With GGA-PBEsol, we obtain for YMg3 in P6_3/mmc (constrained to the YAl3 lattice) a DOS near E_F (about ±0.2 eV) of 0.668 states/eV per atom. Calculations on TiSi in P4/mmm (constrained to the TiAl lattice) with LDA yield a DOS near E_F (about ±0.2 eV) of 0.573 states/eV per atom. With r²SCAN, we obtain for Ta2ZnAl in Amm2 an a-axis lattice constant of 4.112 Å, a b lattice parameter of 2.980 Å, a lattice parameter c of 10.59 Å, a crystallographic density D_x of 11.63 g/cm^3, a mean nearest-neighbor separation of 2.623 Å and a minimum distance from Ta to its nearest neighbors of 2.751 Å. With r2SCAN+D3(BJ), we obtain for BiIn2SbTe6 in Pm (-1.5% biaxial strain in the (001) plane) a distance from In to its farthest first-shell neighbor of 3.120 Å and a relative change in the (001) interplanar spacing of 1.577 %. With GGA-PBEsol, we obtain for Nb3ZnPt4 in I4/mmm a DOS near E_F (about ±0.4 eV) of 0.666 states/eV per atom, a shear modulus (VRH average) of 106.1 GPa, an E_VRH of 277.5 GPa, a maximum zone-centre phonon frequency ω_max of the modelled cell of 243.4 cm^-1, an enthalpy of mixing ΔH_mix from the P4/mmm end members NbPt and ZnPt of 126.0 meV/atom and a Poisson's ratio ν_H in the Hill approximation of 0.308. Calculations on La2CdSi in Pmmm with r2SCAN+SOC yield a DOS near E_F (about ±0.2 eV) of 0.717 states/eV per atom. Calculations on AlPS2Se2 in P1 with N12 (remark: doubtful: it includes the strain energy of another functional's geometry) yield a ΔH_f of -0.41 eV atom⁻¹. Calculations on MgZn5S2Se4 in Cm with optB86b-vdW yield a directional harmonic mean hole mass ⟨1/m_h*⟩⁻¹ of 0.336 m0. With PET-OMAD-S (machine-learned potential), we obtain for Cs2ZrCl6 in P-3m1 (uniaxial strain ∥ [1-100]: +1%) a strain energy of 0.223 meV/atom and an axial stress under uniaxial loading (tensile positive) of 0.235 GPa. With HSE, we obtain for ZrPdGeSi in Pmn2_1 (constrained to the ZrNiGeSi lattice) a calculated E_gap of 0.00 eV. Calculations on WMoSe4 in Cm (pressure: 6 GPa) with rVV10 yield a lowest q = 0 optical phonon frequency ν_opt (minus sign if imaginary) of 99.26 cm^-1. Calculations on MgSn5 in P-62m (uniaxial strain ∥ [0001]: +0.75%) with optB88-vdW yield a DOS near E_F (about ±0.2 eV) of 0.535 states/eV per atom, a strain energy of 0.333 meV/atom and an axial stress under uniaxial loading (tensile positive) of 0.365 GPa. With GGA-PBEsol, we obtain for MnAlTe in F-43m (constrained to the MnRhTe lattice) a lowest q = 0 optical phonon frequency ν_opt (minus sign if imaginary) of 65.52 cm^-1. Calculations on Ti4RuPd in P4/mmm with LDA (remark: doubtful: it includes the strain energy of another functional's geometry) yield a ΔH_f of -0.49 eV atom⁻¹. With MS2, we obtain for ZnRh2Ga in Fm-3m a calculated E_gap of 0.00 eV. Calculations on SnGeHfO6 in P312 with optB88-vdW yield an atomic volume of 11.5 Å3/atom. Calculations on Sn8PbSi in I-4 (constrained to the Sn8GeSi lattice) with r²SCAN yield a DOS near E_F (about ±0.2 eV) of 0.017 states/eV per atom. Calculations on CsScSTe in R3m with r²SCAN yield a ΔH_f of -1.70 eV atom⁻¹. With PET-OMAD-S (machine-learned potential), we obtain for Al3As2Sb in I-4m2 (pressure: 4 GPa) a κ_l,avg (300 K) of 25.98 W/(m K), a 300 K lattice thermal conductivity (LTC) transverse to the c axis of 29.22 W/(m K) and a κ_l,avg (300 K, no isotope scattering) of 26.27 W/(m K). Calculations on VCrNi8 in P4/m (under biaxial strain of -1.2% in the (001) plane) with SevenNet-0 (machine-learned potential) yield an atomic volume of 10.8 Å3/atom. With PBEsol+D3, we obtain for InSnSb in F-43m (constrained to the AgSnSb lattice) a lowest q = 0 optical phonon frequency ν_opt (minus sign if imaginary) of 122.1 cm^-1. When MgO2 (Pa-3) is measured, the optical gap is 4.41 eV (nanostructure, UV-Vis absorption). Calculations on cubic MgO2 (under biaxial strain of -3% in the (001) plane) with HISS yield a calculated smallest valence-to-conduction band gap at the same k-point of 8.239 eV, a strain energy of 17.82 meV/atom and a mean in-plane stress σ_∥ (positive = tensile) of -10.78 GPa. Calculations on LuIr in P6_3/mmc with GGA-PBEsol yield a crystallographic density D_x of 14.42 g/cm^3, a mean nearest-neighbor separation of 2.718 Å, an a-axis lattice constant of 4.317 Å, a lattice parameter c of 5.239 Å and an average distance from the Lu site to its 6 nearest neighbors of 2.816 Å. Calculations on BaSrPtSi in R3m with MACE-MPA-0 (machine-learned potential) yield a bulk modulus B of 20 GPa. Calculations on TiSi3C4 in P-4m2 with GFN1-xTB (tight binding) (remark: without LO-TO splitting) yield a top zone-centre optical mode of 767 cm^-1. With HSE, we obtain for Fe2AlV in Cmmm (remark: doubtful: the average over energy may be far from the value at the Fermi level itself, and can even change the other way) a DOS near E_F (about ±0.4 eV) of 0.197 states/eV per atom. Calculations on Sn5Pb3Si2 in Cm (constrained to the Sn5Ge3Si2 lattice) with GGA-PBEsol yield a DOS near E_F (about ±0.2 eV) of 0.095 states/eV per atom. With TASK, we obtain for Pb2CdSn2S5 in R-3m (+1.5% biaxial strain in the (0001) plane) a calculated smallest valence-to-conduction band gap at the same k-point of 1.086 eV. With AM05, we obtain for Nb3Pd in P4/mmm (remark: doubtful) a DOS near E_F (about ±0.2 eV) of 1.050 states/eV per atom. Calculations on C3BrN in P21/m with HSE06+D3 (remark: without LO-TO splitting) yield a top zone-centre optical mode of 2391 cm^-1. Calculations on Zr6AlGa2C3 in C2/m with PET-OMAD-S (machine-learned potential) yield a shear modulus (VRH average) of 75.24 GPa, an E_VRH of 186.1 GPa, a maximum zone-centre phonon frequency ω_max of the modelled cell of 600.3 cm^-1, an enthalpy of mixing ΔH_mix from the R-3m end members Zr2GaC and Zr2AlC of 4.649 meV/atom, a Poisson's ratio ν_H in the Hill approximation of 0.236 and a longitudinal sound speed in the polycrystalline material of 5.906 km/s. With r²SCAN, we obtain for Li3InAl2S6 in I-4 a crystallographic density D_x of 2.544 g/cm^3, a mean nearest-neighbor separation of 2.323 Å, an a-axis lattice constant of 5.613 Å, a lattice parameter c of 31.65 Å and an average distance from the S site to its 4 nearest neighbors of 2.386 Å.